Computed values

| Crystal | Space group | System | Method | Remark | Result | measured |
|---|---|---|---|---|---|---|
| ZrGeS3Se | P3m1 | - | PBE+D3(BJ) | - | DOS near EF (about ±0.2 eV) 0.109 states/eV per atom | - |
| Pb2ZrTiO6 | Pmm2 | +2.25% biaxial strain in the (010) plane | PBE0 | - | calculated band gap Eg 4.07 eV | - |
| ZrSnS4 | - | two-dimensional crystal, +1% biaxial strain in its plane | WC | - | IP 6.59 eV | - |
| SnMoS4 | P-6m2 | +4.5% uniaxial strain along [0001] | r2SCAN+rVV10 | - | min. optical phonon freq. at Γ (imag. as negative) -43.49 cm-1 | - |
| Ga3PAsSb | Imm2 | - | PET-MAD-S 1.6+D3(BJ) (machine-learned potential) | - | formation energy -0.35 eV atom⁻¹ | - |
| PtIrSi2 | Pmn2_1 | +2% biaxial strain in the (001) plane, other dimensions held | DFT-LDA | - | DOS near EF (about ±0.2 eV) 0.137 states/eV per atom; strain energy 17.87 meV per atom; ⟨σ∥⟩ (tension positive) 9.554 GPa | - |
| TiVCr2C2 | P4mm | - | GGA-PBE | - | calculated band gap Eg 0.00 eV | - |
| Nb2RuPt | P4/mmm | - | vdW-DF2 | - | Fermi-surface average of vF 3.877 10⁵ m/s | - |
| MgMn2Se3 | Cmcm | +3% biaxial strain in the (001) plane | DFT-LDA | - | largest atomic spin magnetic moment 4.088 μ_B | - |
| ZrNbCl6 | Fm-3m | - | SCAN | - | DOS near EF (about ±0.2 eV) 0.654 states/eV per atom | - |
| Pb2HgSTe2 | P3m1 | on the lattice of Cd2HgSTe2 | r²SCAN | - | calculated minimum vertical band gap 0.162 eV | - |
| SnSi5C6 | P31m | - | PET-OMAD-S+D3(BJ) (machine-learned potential) | - | min. optical phonon freq. at Γ (imag. as negative) 189.9 cm-1 | - |
| spinel MgY2S4 | - | - | GGA-PBEsol | - | calculated band gap Eg 1.69 eV | MgY2S4 (phase not stated): band gap = 2.38 eV (monoclinic) |
| Cs2Pb2Cl3IBr2 | Pmm2 | +2% biaxial strain in the (001) plane | PBEsol0 | - | calculated band gap Eg 2.95 eV | - |
| Ba2ZnS3 | Pnma | -1.5% biaxial strain in the (001) plane | WC | - | me* 0.52 m0 | - |
| Ag2CuSn | Pmm2 | +1% biaxial strain in the (001) plane | MACE-MPA-0 (machine-learned potential) | - | atomic volume 18.0 Å³/atom | - |
| InAgTe2 | P-42_1m | +1.5% biaxial strain in the (100) plane | r²SCAN | doubtful | DOS near EF (about ±0.2 eV) 0.166 states/eV per atom | - |
| hexagonal WC | - | on the lattice of WN | DFT-LDA | - | compression modulus 463 GPa | WC (P-6m2): bulk modulus = 411.8 GPa (powder, synchrotron XRD in a diamond anvil cell to 50 GPa) |
| Ni2GeSi | P2_1/m | +1.6% biaxial strain in the (100) plane, other dimensions held | r²SCAN | - | DOS near EF (about ±0.2 eV) 0.289 states/eV per atom | - |
| SnSSe | - | two-dimensional crystal | GGA-PBEsol | - | CBM depth below vacuum 5.33 eV | - |
| InAlN2 | P3m1 | - | CHGNet 0.3.0+D3(BJ) (machine-learned potential) | - | atomic volume 13.0 Å³/atom | - |
| WMoGe2Si2 | Cm | +1.2% biaxial strain in the (010) plane | PET-OMAD-S (machine-learned potential) | - | atomic volume 14.3 Å³/atom | - |
| GeSi3O8 | Pmmm | +1.5% shear strain between [001] and [100] | rigid-ion Morse (force field) | - | min. optical phonon freq. at Γ (imag. as negative) 147.2 cm-1 | - |
| SnCSi2Te8 | P3m1 | - | GGA-PBEsol | - | atomic volume 52.8 Å³/atom | - |